Calculated properties

| compound | symmetry | experiment | method | remark | heat of formation [eV/atom] |
|---|---|---|---|---|---|
| BaSrZn2Ge2 | P-6m2 | - | DFT (PBE) | - | -0.50 |
| rutile (TiO2) | - | formation enthalpy = -944 kJ/mol (rutile, 298 K) | DFT (PBEsol) | - | -3.14 |
| V3Nb2C5 | #139 | - | WC | doubtful: it includes the strain energy of another functional's geometry | -0.50 |
| Sn7Ge3Si2 | #156 | - | DFT (PBE) | - | 0.10 |
| LaFe5 | P6/mmm | - | PET-OMat-S (machine-learned potential) | - | 0.06 |
| Li2HgGeO4 | #20 | - | DFT (PBEsol) | - | -1.58 |
| Pd3Fe | C2/m | Pd3Fe (Pm-3m): formation enthalpy = -63.99 kJ/mol (high-temperature direct synthesis calorimetry) | PET-OMat-S (machine-learned potential) | - | -0.08 |
| Hg6S4SeTe | P3m1 | - | PBEsol+D3(BJ) | doubtful: it includes the strain energy of another functional's geometry | -0.19 |
| V4CN3 | #65 | - | DFT (LDA) | - | -1.37 |
| KLaMoO4 | #129 | - | DFT (PBEsol) | - | -2.42 |
| TiCo2 | P63/mmc | - | PET-OMat-S (machine-learned potential) | - | -0.31 |
| CrFeAs | #189 | - | AM05 | not the ground state; doubtful: it includes the strain energy of another functional's geometry | -0.13 |
| MnS2 | #227 | MnS2 (hauserite, Pa-3): formation enthalpy = -0.7732 eV/atom (298.15 K) | PET-OMat-S (machine-learned potential) | - | -0.58 |
| epsilon-NbN | P63/mmc | NbN (phase not stated): formation enthalpy = -236.4 kJ/mol, or -1.225 eV/atom (298.15 K) | DFT (PBEsol) | - | -1.18 |
| EuAu3Ge | #129 | - | PBE+U | - | -0.52 |
| B2NP | #156 | - | DFT (PBEsol) | - | -0.32 |
| Al8C3Si3 | #12 | - | DFT (PBEsol) | - | 0.21 |
| NaCuH2Se2 | #5 | - | DFT (r2SCAN) | doubtful: it relaxed to a cell whose proportions differ from the given one's by over 8% | -0.30 |
| Lu4InNbO10 | Cc | - | SevenNet-0+D3(BJ) (machine-learned potential) | - | -3.10 |
| K2CuMnF6 | #225 | - | DFT (PBE) | doubtful: it includes the strain energy of another functional's geometry | -2.53 |
| Ta2Ru3Co3 | #47 | - | LAK | - | -0.01 |
| PbGe15 | P3m1 | - | PET-OMat-S (machine-learned potential) | - | 0.06 |
| Dy2Co2Pb | #127 | - | DFT (PBE) | - | -0.25 |
| ordered Cd0.5Hg0.5S | #115 | - | BLYP | - | -0.54 |